## zinc blende indium phosphide, (110)-plane biaxial strain: +2%
HSE06 results
average volume per atom: 26 Å3/atom
expt.: unstrained InP (F-43m): volume 25.03 Å³/atom (diffraction)

## rhombohedral LaAgSeTe in R-3m, No. 166
r²SCAN results
wavenumber of the lowest-lying optical phonon at the Brillouin zone centre (negative if imaginary): 18.87 cm^-1

## orthorhombic Hf$_{5}$TiIn$_{2}$ in C222, No. 21
PBEsol results
polycrystalline shear wave velocity: 2.289 km/s
Debye characteristic temperature from elastic data: 276.8 K

## monoclinic InGaSe$_{2}$Te in Cm, No. 8, under biaxial strain of -2.25% in the (001) plane, other dimensions fixed
r2SCAN+D3(BJ) results
wavenumber of the lowest-lying optical phonon at the Brillouin zone centre (negative if imaginary): 15.14 cm^-1